MgZn5 intermetallic [No. 187] by r2SCAN+rVV10 => theoretical band gap E_g 0.00 eV [experiment: MgZn5 (phase not stated): band gap 0 eV (metallic, no gap)]
Cd3Hg3S2Se4 [P3m1] by MS-B86bl => theoretical band gap E_g 0.00 eV
Lu2Ni2GeSi [No. 187] by HSE => theoretical band gap E_g 0.00 eV
BeIn2SnAs2P2 [No. 5], under 3 GPa by WC => theoretical band gap E_g 0.65 eV
CuSnAsTe [No. 160] by HSE => theoretical band gap E_g 0.00 eV
K2PbSe2O8 [No. 166] by PBEsol+D3 => theoretical band gap E_g 2.86 eV
Sn2GeSi9 [No. 156] by HSE12 (remark: doubtful) => theoretical band gap E_g 0.21 eV
β-HfMo2O8 [No. 15] by DD-r2SCANH+SOC => theoretical band gap E_g 5.31 eV
BeCd3S4 [P-43m] by GGA-PBEsol => theoretical band gap E_g 1.68 eV
SnO2 [P42/nmc] by GW (G0W0@r2SCAN) => theoretical band gap E_g 2.61 eV [experiment: SnO2 (P42/mnm): band gap 3.7 eV (n-type)]
magnesium mercury zinc selenide (MgHg2ZnSe4) [No. 160], under uniaxial strain of +0.8% in the [0001] direction by HISS+SOC => theoretical band gap E_g 1.16 eV
barium bismuth oxide (BaBiO3) [No. 2] by GGA-PBEsol (remark: doubtful: the gap is so narrow that the bands may be crossed or inverted) => theoretical band gap E_g 0.02 eV
Ru7Rh intermetallic [No. 225] by HSE => theoretical band gap E_g 0.00 eV
titanium tin oxide (TiSnO4) [No. 119], +1.5% equibiaxial strain in (001) by rSCAN => theoretical band gap E_g 2.64 eV
sodium thallium sulfide (NaTlS) [No. 156] by GW (G0W0@HSE06) => theoretical band gap E_g 2.69 eV
TiPd2In intermetallic [No. 123] by GGA-PBEsol => theoretical band gap E_g 0.00 eV
strontium cobalt phosphide (SrCo2P2) [No. 154] by r²SCAN => theoretical band gap E_g 0.21 eV
C2F6S [P21/m] by DD-r2SCANH => theoretical band gap E_g 9.79 eV
CsRbSr2Bi2 intermetallic [No. 99] by HSE => theoretical band gap E_g 1.16 eV
barium gold telluride (BaAu2Te2) [No. 139] by TM => theoretical band gap E_g 0.17 eV
indium gallium oxide (InGa3O6) [No. 148] by ωB97X => theoretical band gap E_g 8.84 eV [experiment: (In0.25Ga0.75)2O3 (alloy): band gap 4.55 eV (film)]
4H-SnS2 [P63mc], -3.6% uniaxial strain along [11-20] by HSE06+D3(BJ) => theoretical band gap E_g 1.90 eV [experiment: unstrained SnS2 (4-layer polytype, P63mc): band gap 2.22 eV (optical absorption)]
hafnium niobium molybdenum carbide (Hf4NbMoC6) [No. 12] by SOGGA11 => theoretical band gap E_g 0.00 eV
TaW2CN2 [No. 38] by LAK => theoretical band gap E_g 0.00 eV
tantalum zinc germanide (TaZnGe2) [No. 123] by HSE => theoretical band gap E_g 0.00 eV
CuAg2C3N3S3 [No. 8], +3.6% equibiaxial strain in (001) by HSE12s => theoretical band gap E_g 3.35 eV
barium titanium sulfide (BaTiS3) [No. 167] by PBE0 => theoretical band gap E_g 1.32 eV [experiment: BaTiS3 (quasi-1D hexagonal, P63cm): band gap 0.28 eV (optical absorption)]
platinum telluride (Pt7Te) [No. 225] by HSE => theoretical band gap E_g 0.00 eV
GeBi4STe6 [No. 164] by DFT-LDA => theoretical band gap E_g 0.25 eV
CdSbO2F [No. 11], (100) plane strained biaxially by +1%, remaining dimensions unchanged by HSE06+D3(BJ) => theoretical band gap E_g 3.16 eV
YPd2Al intermetallic [No. 194] by HSEsol+SOC => theoretical band gap E_g 0.00 eV
InGaAl2Sb2As2 [No. 8] by GGA-PBEsol => theoretical band gap E_g 0.26 eV